Computed values

Q: What does hybrid DFT (HSE06) give for MnCr₂SiSe₆ (space group R3, rhombohedral) ((0001) in-plane biaxial strain of -2%)?
A: The average volume per atom is 20.0 A^3/atom.

Task: estimate the PET-OMAD-S (machine-learned potential) result for Pt₂Ga₅ (space group R3̄m, rhombohedral).
Answer: lowest zone-center optical phonon frequency (negative if imaginary) 48.43 cm^-1

Q: What does DFT (r2SCAN) give for Ba₃CaTa₄Ir₄ (space group I4mm, tetragonal) (ε_[100] = +2.4%, uniaxial)?
A: The electronic DOS in a window of about ±0.4 eV centered on the Fermi energy is 0.805 states/eV per atom, the total energy per atom referenced to zero strain is 4.975 meV/atom and the uniaxial stress σ (positive in tension) is 2.534 GPa.

Q: What does DFT (LDA) give for TiAlO₃ (space group R3m, rhombohedral)?
A: The magnetic moment is 0.20 μ_B/atom.

Q: What does DFT (r2SCAN) give for YbIn (space group Pm3̄m, cubic)?
A: The average volume per atom is 26.8 A^3/atom.
Experiment gives it a volume of 27.60 Å³/atom (diffraction).

Task: estimate the PET-OMAD-S (machine-learned potential) result for TiRuAl5 (space group P4/mmm) (-1% biaxial strain in the (001) plane).
Answer: average volume per atom 15.7 A^3/atom

Task: estimate the DFT-PBEsol result for NiO (space group I4/m, tetragonal) (using the ZnO cell parameters).
Answer: magnetic moment 0.97 μ_B/atom

Task: estimate the DFT (r2SCAN) result for Ca₂Ni₆SnC (space group R3̄m, rhombohedral).
Answer: calculated density 6.232 g/cm3, mean nearest-neighbour (NN) spacing 2.147 Å, unit cell dimension a 5.345 Å, c-axis lattice parameter 18.19 Å and average of the 6 shortest interatomic distances from the Sn site 2.546 Å

Task: estimate the vdW-DF result for TaRe₂Se₄Te₂ (space group P3m1, trigonal).
Answer: calculated E_g 0.00 eV

Task: estimate the DFT (r2SCAN) result for Mg₈TiSi₃O₁₆ (space group Pm, monoclinic).
Answer: calculated lowest direct band-gap energy E_dir 5.255 eV

Task: estimate the TASK result for C₇H₃F₂As (space group P2₁/m, monoclinic) (P = 4 GPa).
Answer: effective mass of electrons 2.13 m₀

Q: What does DFT-PBEsol give for Cs₄Ca₄AsPSb₂ (space group Aem2, orthorhombic) (P = 4.5 GPa)?
A: The calculated E_g is 1.46 eV.

Task: estimate the M11 result for SnF₄ (space group C2/c, monoclinic).
Answer: calculated lowest direct band-gap energy E_dir 11.35 eV

Q: What does hybrid DFT (HSE06) give for Eu₂STe (space group P4/mmm, tetragonal) (+3% strain along [100], no Poisson relaxation)?
A: The magnetic moment is 3.50 μ_B/atom.

Task: estimate the DFT-PBEsol result for CoPtO₄ (space group I4₁md, tetragonal) (FM ordering) (remark: doubtful).
Answer: average volume per atom 9.7 A^3/atom

Q: What does DFT (LDA) give for Fe3SnCd2 (space group P4/mmm) (remark: doubtful: it relaxed to a cell whose proportions differ from the given one's by over 8%)?
A: The average volume per atom is 14.5 A^3/atom.

Task: estimate the hybrid DFT (HSE06) result for Na2BrI (space group Imma).
Answer: calculated lowest direct band-gap energy E_dir 4.526 eV

Task: estimate the DFT-PBEsol result for B20 CoGe ((001) in-plane biaxial strain of -1.2%).
Answer: total energy per atom referenced to zero strain 3.490 meV/atom and half-trace of the in-plane stress tensor (compression negative) -3.812 GPa

Q: What does DFT-PBEsol give for Cd₂Hg₂Te₃S (space group P1, triclinic) (-3% strain along [001], no Poisson relaxation) (remark: doubtful: it relaxed to a cell whose proportions differ from the given one's by over 8%)?
A: The total energy per atom referenced to zero strain is 5.455 meV/atom and the uniaxial stress σ (positive in tension) is -1.743 GPa.

Q: What does DFT (LDA) give for Zn2Ga2S2Se3 (space group P-3m1)?
A: The average volume per atom is 20.3 A^3/atom.

Q: What does DFT (r2SCAN) give for Ag₃Mn₃VSe₈ (space group R3̄m, rhombohedral)?
A: The magnetic moment is 0.87 μ_B/atom.

Task: estimate the DFT-PBEsol result for Mg₄Sn₃GeAs₈ (space group P1, triclinic) (ε_[001] = +1%, uniaxial).
Answer: effective mass of electrons 0.06 m₀

Task: estimate the HISS result for Co₅Al (space group P4/mmm, tetragonal).
Answer: electronic DOS in a window of about ±0.2 eV centered on the Fermi energy 0.309 states/eV per atom, spin polarization near the Fermi level -34.74 % and maximum local spin moment 2.036 μB

Task: estimate the rev-vdW-DF2 result for Ta₂Sn₃Te₁₀ (space group P3̄m1, trigonal) ((0001) in-plane biaxial strain of +2%).
Answer: electronic DOS in a window of about ±0.4 eV centered on the Fermi energy 0.652 states/eV per atom, total energy per atom referenced to zero strain 4.689 meV/atom and half-trace of the in-plane stress tensor (compression negative) 1.092 GPa

Task: estimate the DD-PBE0 result for C₆H₁₄N₂ (space group P2₁/c, monoclinic) ((001) in-plane biaxial strain of +1.5%).
Answer: calculated lowest direct band-gap energy E_dir 7.954 eV

Q: What does DFT (r2SCAN) give for LuBiAl₂O₆ (space group P4/mmm, tetragonal)?
A: The calculated E_g is 3.43 eV.

Task: estimate the PBEsol+D3(BJ) result for Cd₅ZnS₃Se₃ (space group P3m1, trigonal) (remark: doubtful: it includes the strain energy of another functional's geometry).
Answer: formation energy from the elements -0.55 eV/atom

Task: estimate the PET-OMat-S (machine-learned potential) result for Ni₄AgSn₂Sb (space group I4/mmm, tetragonal).
Answer: formation energy from the elements 0.17 eV/atom

Task: estimate the DFT-PBEsol result for VMoF₆ (space group R3̄, rhombohedral).
Answer: formation energy from the elements -2.52 eV/atom

Task: estimate the MS2 result for SnMoS₄ (space group Pmma, orthorhombic).
Answer: electronic DOS in a window of about ±0.4 eV centered on the Fermi energy 0.309 states/eV per atom

Q: What does HSE12 give for MgGa₂Te₄ (space group Fmm2, orthorhombic)?
A: The strong-absorption onset (α = 10 μm⁻¹) is 2.626 eV, the spectral reflectance at 589 nm is 25.51 %, the refractive index at a wavelength of 589 nm is 3.029, the optical extinction coefficient at a wavelength of 589 nm is 0.180, the refractive index at a wavelength of 193 nm is 2.276 and the optical extinction coefficient at a wavelength of 193 nm is 2.139.

Task: estimate the PET-OMat-S (machine-learned potential) result for MgHg7S4Se4 (space group P3m1).
Answer: B_0 44 GPa